(010)-oriented Al2 As1 Ga1 Sb2 surface in Cm, 4.2 Å slab
functional: HSE
electron affinity: 3.5 eV

Fe6Co in I4/mmm
functional: MACE-MPA-0 (machine-learned potential)
bulk modulus: 217 GPa

epsilon-Ni3N, Co_Ni center, 1 of 18 replaced
functional: HSE
density of states within about 0.4 eV of the Fermi level: 0.403 states/eV per atom

Sn3PtS4Se4 in Pm, Al substituting for Sn (next to 3 S and 3 Se), 1 in 6
functional: DFT-LDA
remark: doubtful: it includes the strain energy of another functional's geometry
substitution energy: -0.8 eV

Ni2 Pt1 Rh5 in I4/mmm, neutral Va_Ni center, supercell size: 32 atoms
functional: HSE
remark: doubtful: the run may have ended in a false, metastable or unconverged electronic or spin state
net spin moment of the cell: 19.8 μB
largest spin moment on one atom: 1.371 μB

Hf2 S4 Se2 Zr1 in P3m1, Br_Se center (next to 3 Hf), 1 of 8 replaced
functional: r2SCAN+rVV10
calculated gap between filled and empty levels: 0.000 eV

Sc2Fe3Si in P63/mmc, (10-10) surface, 12.7 Å film
functional: GGA-PBEsol
work function: 3.6 eV

Y2Ir3Ga in P63/mmc
functional: r²SCAN
volume: 18 Å³ per atom

B1 In3 N4 in P63mc, Ga_B center, Ga doping level: 16.7%
functional: HSE
calculated widest gap near the Fermi level: 1.208 eV
calculated gap between filled and empty levels: 1.208 eV

Hf4VS8Se2 in Cm, sheet, 2 layers
functional: r2SCAN+D3(BJ)
remark: doubtful: the reference from which the result counts may be unsound
ionization potential: 6.2 eV

wurtzite MgTe in P63mc, Ru_Mg center, 1 of 18 replaced
functional: HSE
lattice constant a: 4.586 Å
lattice constant c: 7.348 Å
mean distance from the doped site to its 4 nearest neighbours: 2.675 Å
change in volume per atom: -0.926 %

Ta2O5 in C2/m
functional: OFR2
remark: doubtful: it relaxed to a cell whose proportions differ from the given one's by over 8%
volume: 17 Å³ per atom
experiment: Ta2O5 (Pmmm): volume 12.73 Å³/atom (diffraction)

Cs3RbF8 in Immm
functional: r2SCAN+SOC
energy of formation: -1.9 eV per atom

Al3 Co2 Ti3 in P-62m
functional: vdW-DF-cx
density of states within about 0.2 eV of the Fermi level: 0.503 states/eV per atom

Ag2 Hg1 O4 in I41/a
functional: r²SCAN
mean electron mass: 2.18 electron masses

Cl5 Cu1 Li4 in R3m, neutral Va_Li center (site 1 of 4), supercell size: 40 atoms
functional: HSE
remark: doubtful: a missing or small moment may come from starting with too little spin, or none
calculated widest gap near the Fermi level: 4.218 eV
calculated gap between filled and empty levels: 0.000 eV
net spin moment of the cell: 0.000 μB
largest spin moment on one atom: 0.000 μB

FrLi2As in Pmmn, (010) surface, 17.6 Å film
functional: GGA-PBEsol
surface energy: 0.4 J/m²

(110)-oriented As1 Pd1 Ru1 surface in F-43m, 6.1 Å slab
functional: r2SCAN+SOC
remark: doubtful: it includes the strain energy of another functional's geometry
surface energy: 1.5 J/m²

Fe1 Ge1 Ni6 in P4/mmm, neutral Va_Ge center, 32-atom cell, chemical potentials of the pure elements
functional: GGA-PBEsol
defect formation energy: 2.8 eV

F1 H2 K2 Rb1 in I4/mmm
functional: GGA-PBEsol
energy of formation: -1.0 eV per atom

(100)-oriented Al1 Fe2 Zn1 surface in I-4m2, 7.2 Å slab
functional: vdW-DF2
work function: 4.2 eV

N8 Ti3 Zr5 in P4/mmm
functional: AM05
density of states within about 0.4 eV of the Fermi level: 0.384 states/eV per atom

Al6 Au1 Pd5 in P2/m, neutral Va_Pd center (site 2 of 3), supercell size: 24 atoms
functional: MS-PBEl
density of states within about 0.4 eV of the Fermi level: 0.279 states/eV per atom

Mo2 Se8 V1 W1 in P3m1, Bi_Mo center (site 2 of 2), 1 of 6 replaced
functional: BEEF-vdW
density of states within about 0.4 eV of the Fermi level: 0.261 states/eV per atom
spin polarisation near the Fermi level: -14.49 %
net spin moment of the cell: 2.91 μB
largest spin moment on one atom: 1.026 μB